Computed values

rhombohedral C [R-3m, no. 166], 2D sheet, 3 layers / DFT (LDA) (remark: doubtful) / WF 4.52 eV; vs measured: C (graphene monolayer, P63/mmc): work function = 4.4 eV (monolayer, UPS)
tetragonal LaCu2Sn2(100) surface [P4/nmm, no. 129], 6.7 Å film / PBE+D3(BJ) / WF 3.95 eV